DFT results

rigid-ion Morse (force field) run on Ti2Sn3O10 (Cmmm) finished: elastic Debye temperature = 668.4 K
r2SCAN run on Ti2CN (R-3m) finished: density of states within about 0.2 eV of the Fermi level = 0.319 states/eV per atom, mean Fermi velocity = 6.245 10⁵ m/s
optB88-vdW run on elemental silver, at 6 GPa finished: density of states within about 0.2 eV of the Fermi level = 0.264 states/eV per atom, mean Fermi velocity = 14.36 10⁵ m/s
PBE run on rhombohedral aluminium fluoride finished: density = 3.000 g/cm³, mean distance to the nearest neighbour = 1.822 Å, lattice constant a = 5.053 Å, lattice constant c = 12.61 Å, mean distance from the Al site to its 6 nearest neighbours = 1.822 Å [experimental value: density = 3.1 g/cm³ (trigonal), a = 4.925, c = 12.448 Å (diffraction)]
PBE run on HgZnBiBr (P3m1), on the lattice of HgZnBiI (remark: doubtful) finished: mean distance to the nearest neighbour = 2.767 Å
LDA (VWN) run on PdNiGe2 (Pmn2_1) finished: density of states within about 0.2 eV of the Fermi level = 0.310 states/eV per atom
PBEsol run on Cd5Se2Te3 (I-4m2), at 2 GPa finished: volume = 30.7 Å³ per atom
SevenNet-l3i5 (machine-learned potential) run on Zn6GaAl3O12 (Cm), -1% equibiaxial strain in (001) finished: energy relative to the unstrained cell = 1.454 meV/atom, mean in-plane stress, positive in tension = -2.096 GPa
PBEsol run on HfTi2Si2 (I4/mmm) (remark: doubtful: it includes the strain energy of another functional's geometry) finished: energy of formation = -0.67 eV per atom
PBEsol run on Pb2Zn2STe3 (Pm) finished: energy of formation = -0.34 eV per atom
PBEsol run on In5Al3N8 (Cmm2) finished: theoretical smallest direct gap = 0.626 eV
r2SCAN+rVV10 run on NbMoSe4 (Cm), +1.5% uniaxial strain along [100] finished: density of states within about 0.2 eV of the Fermi level = 0.537 states/eV per atom
PET-OMAD-S (machine-learned potential) run on ZrNb3Mo2N6 (P3m1) finished: lowest optical phonon at the zone centre (negative if imaginary) = 89.94 cm⁻¹
PBE run on B2 ZrRu finished: lattice constant a = 3.270 Å, density = 9.135 g/cm³, mean distance to the nearest neighbour = 2.832 Å [experimental value: a = 3.25 Å (diffraction)]
PET-OMAD-S (machine-learned potential) run on GeSi2C2Sn (Imm2) finished: energy of formation = 0.31 eV per atom
PBE run on Sn2STe, 2D form, +1% in-plane biaxial strain finished: electron affinity = 3.49 eV
PBEsol run on Na2PdAgF6 (Fm-3m) finished: theoretical band gap = 0.00 eV
PBE run on Pb2TiSnO6 (P4/mmm) finished: theoretical smallest direct gap = 1.711 eV
PBE run on CdZnSSe (P3m1) finished: volume = 25.1 Å³ per atom
rVV10 run on SnGeO2 (P4/nmm), -0.75% equibiaxial strain in (001) finished: lattice constant a = 3.748 Å, lattice constant c = 9.484 Å, density = 5.567 g/cm³, mean distance to the nearest neighbour = 2.180 Å, shortest distance from Sn to its first shell of neighbours = 2.233 Å, longest distance from Sn to its first shell of neighbours = 2.233 Å
PBEsol run on CoRuCu4 (R-3m), on the lattice of CoNiCu4 finished: density of states within about 0.2 eV of the Fermi level = 1.263 states/eV per atom, spin polarisation near the Fermi level = -74.95 %, largest spin moment on one atom = 1.383 μB
B3LYP run on Pb3CdTe4 (R-3m) finished: theoretical smallest direct gap = 1.548 eV
LDA run on AgTlZn2H6 (P4/mmm), at 5 GPa finished: volume = 9.4 Å³ per atom
PBEsol run on PbGe2C (R3m), +1.6% biaxial strain in the (11-20) plane finished: lattice constant c = 19.42 Å, density = 7.164 g/cm³, mean distance to the nearest neighbour = 2.188 Å, shortest distance from C to its first shell of neighbours = 1.979 Å, longest distance from C to its first shell of neighbours = 1.979 Å, strain normal to the (11-20) plane = -0.846 %